First-principles data

PBE+D3 predicts that m-zirconium oxide has a volume of 11.8 Å³ per atom. In the lab, ZrO2 (P21/c) shows a volume of 11.88 Å³/atom (diffraction).